First-principles data

Formula	Space group	Method	Mean atomic volume [A^3/atom]	expt.
Al4GeO7	Pmn21	DFT-r2SCAN	13.3	-
yttrium oxyselenide	P-3m1	DFT-r2SCAN	17.3	-
CuGe2As3	Cc	r²SCAN+rVV10	21.7	-
Sm-Mn-Al compound SmMn4Al8	I4/mmm	DFT-r2SCAN	15.7	-
α-gold monoselenide	-	rev-vdW-DF2	23.7	volume 23.11 Å³/atom (diffraction)
La4SbTe2	I-42d	DFT-PBEsol	30.7	-
BaYCuSe3	Cmcm	DFT-r2SCAN	25.9	-
orthorhombic silver indium disulfide	-	DFT-HSE06	24.8	volume 24.22 Å³/atom (diffraction)